Calculated properties

Crystal	Symmetry	Case	Method	Remark	Result	experiment
Al5P3As2	R3m	-	DFT (PBE)	-	density 2.864 g cm⁻³; mean nearest-neighbour (NN) spacing 2.406 Å; a 3.956 Å; unit-cell edge length c 48.47 Å; average of the 4 shortest interatomic distances from the Al site 2.423 Å	-
NaEuTl₂	P4/mmm, tetragonal	-	DFT (PBE)	-	cell volume per atom 29.6 Å³ per atom	-
2H-CuInO₂	P6₃/mmc, hexagonal	-	PET-OMAD-S+D3(BJ) (machine-learned potential)	-	cell volume per atom 13.4 Å³ per atom	CuInO2 (R-3m): volume 13.60 Å³/atom (diffraction)
rock-salt NbC	Fm-3m, cubic	-	DFT (PBEsol)	-	density 7.926 g cm⁻³; mean nearest-neighbour (NN) spacing 2.223 Å; a 4.447 Å; average of the 6 shortest interatomic distances from the Nb site 2.223 Å	density 7.8 g/cm³ (298 K), a = 4.44 Å (NaCl type)
AsB₃O₆	C2, monoclinic	uniaxially strained by +3% along [001]	DFT (PBEsol)	-	hole eff. mass (directional harmonic avg.) 2.395 m_e; total energy per atom referenced to zero strain 4.196 meV per atom; uniaxial stress σ (positive in tension) 4.409 GPa	-
ZnSe	-	(111)-plane biaxial strain: +1%	GLLB-SC	-	computed electronic band gap 1.94 eV	unstrained ZnSe (F-43m): band gap 2.67 eV (300 K, direct)
Ga₆AlP₂As₅	R3m, rhombohedral	uniaxially strained by -2% along [0001]	SevenNet-0 (machine-learned potential)	-	total energy per atom referenced to zero strain 2.598 meV per atom; uniaxial stress σ (positive in tension) -1.805 GPa	-
Ba₂PbO₄	Pbam, orthorhombic	-	DFT (PBEsol)	doubtful	density 7.383 g cm⁻³	Ba2PbO4 (tetragonal, I4/mmm): density 7.34 g/cm³
Sn2GeSiO8	P2/m	+1.5% biaxial strain in the (001) plane	DFT (PBEsol)	-	cell volume per atom 10.5 Å³ per atom	-
Sr₂NiTeO₆	I4/m, tetragonal	uniaxially strained by +1% along [001]	r2SCAN meta-GGA	not the ground state	net spin moment 0.20 μ_B/atom	-
PdNiGeSi	Pm, monoclinic	6 GPa	MACE-MPA-0 (machine-learned potential)	-	cell volume per atom 13.7 Å³ per atom	-
SrPbTiSnO₆	F-43m, cubic	-	r2SCAN meta-GGA	-	computed electronic band gap 3.30 eV	-
EuPd₂C₂	Fddd, orthorhombic	-	PBE+U	-	formation enthalpy 0.49 eV per atom	-
AlAs	-	under biaxial strain of -4.5% in the (110) plane, other dimensions fixed	HSE06@PBE	-	computed smallest valence-to-conduction band gap at the same k-point 3.264 eV	unstrained AlAs (F-43m): smallest direct gap 3.02 eV
AlBAs2	C2/m	-	rev-vdW-DF2	-	density 4.412 g cm⁻³; mean nearest-neighbour (NN) spacing 2.087 Å; a 10.68 Å; length of lattice vector b 3.311 Å; unit-cell edge length c 8.775 Å; angle between the a and c axes of the conventional cell 114.4 degrees	-
InGa₂Al₂P₅	Imm2, orthorhombic	(010)-plane biaxial strain: -2.4%	DFT (PBE)	-	computed smallest valence-to-conduction band gap at the same k-point 1.089 eV	-